First-principles data

crystal, space group, system, method, result, measured
PtRu, P4/mmm, -, PET-OMAD-S (machine-learned potential), min. optical phonon freq. at Γ (imag. as negative) 163.4 cm⁻¹, -
Pb2Li2Se3, C2/m, -, GGA-PBEsol, min. optical phonon freq. at Γ (imag. as negative) 47.94 cm⁻¹, -
InHf3, P6_3/mmc, -, MACE-MPA-0 (machine-learned potential), min. optical phonon freq. at Γ (imag. as negative) 48.26 cm⁻¹, -
Sc8Si, I4/mmm, -, GGA-PBEsol, min. optical phonon freq. at Γ (imag. as negative) 125.1 cm⁻¹, -
Ni6Ti7, R-3m, -, PET-OMat-S (machine-learned potential), min. optical phonon freq. at Γ (imag. as negative) 80.52 cm⁻¹, -
C18H12N6NiS4, P-1, at 1 GPa, rVV10, min. optical phonon freq. at Γ (imag. as negative) 49.26 cm⁻¹, -
Zn3HgSeTe3, Amm2, -, PET-OMat-S (machine-learned potential), min. optical phonon freq. at Γ (imag. as negative) 18.46 cm⁻¹, -
Pd6Cd2B, Fm-3m, -, PET-MAD-S 1.6 (machine-learned potential), min. optical phonon freq. at Γ (imag. as negative) 80.05 cm⁻¹, -
Cd3Tm, Pm-3m, -, SevenNet-l3i5 (machine-learned potential), min. optical phonon freq. at Γ (imag. as negative) 63.20 cm⁻¹, -
AuMgCaSi2, I-4m2, -, GGA-PBEsol, min. optical phonon freq. at Γ (imag. as negative) 101.8 cm⁻¹, -
Ni15CoFe4, P4/mmm, -, SevenNet-l3i5 (machine-learned potential), min. optical phonon freq. at Γ (imag. as negative) 66.72 cm⁻¹, -
Ag3Cd2PO6, C2/m, -, GGA-PBEsol, min. optical phonon freq. at Γ (imag. as negative) 19.59 cm⁻¹, -
RhSrBaH5, Imm2, -, GGA-PBEsol, min. optical phonon freq. at Γ (imag. as negative) 101.2 cm⁻¹, -
BiPb2AgNi3, Cm, -, MACE-MPA-0 (machine-learned potential), min. optical phonon freq. at Γ (imag. as negative) 53.25 cm⁻¹, -
Al4GaBAs6, P3m1, -, PET-MAD-S 1.6 (machine-learned potential), min. optical phonon freq. at Γ (imag. as negative) 44.88 cm⁻¹, -
InAlCo2O8, P-1, -, PET-OMat-S (machine-learned potential), min. optical phonon freq. at Γ (imag. as negative) 115.6 cm⁻¹, -
C4H4N8, P21/c, -, rVV10, min. optical phonon freq. at Γ (imag. as negative) 45.11 cm⁻¹, -
Sn2GeSSe5, P3m1, -, DFT-LDA, min. optical phonon freq. at Γ (imag. as negative) 20.37 cm⁻¹, -
PbN3I, P2_1/m, -, PET-OMAD-S (machine-learned potential), min. optical phonon freq. at Γ (imag. as negative) 16.72 cm⁻¹, -
Pd4Co3Fe3, P3m1, -, EAM (force field), min. optical phonon freq. at Γ (imag. as negative) 30.16 cm⁻¹, -
Be2KBO3F2, R32, -, GGA-PBEsol, min. optical phonon freq. at Γ (imag. as negative) 77.46 cm⁻¹; direction-averaged optical dielectric constant 2.221; isotropically averaged refractive index n(λ → ∞) 1.490; double refraction (ne − no) -0.092, "refractive index 1.479 (single crystal, at 589.3 nm, in the basal plane), size of the birefringence 0.088 (at 400 nm, optically negative)"
NiTa3, Pm-3n, -, PET-OMat-S (machine-learned potential), min. optical phonon freq. at Γ (imag. as negative) 82.54 cm⁻¹, -
Zr4N3, R3m, -, MACE-MPA-0 (machine-learned potential), min. optical phonon freq. at Γ (imag. as negative) 73.98 cm⁻¹, -
Co2Ni3, Cmmm, -, GGA-PBEsol, min. optical phonon freq. at Γ (imag. as negative) 29.91 cm⁻¹, -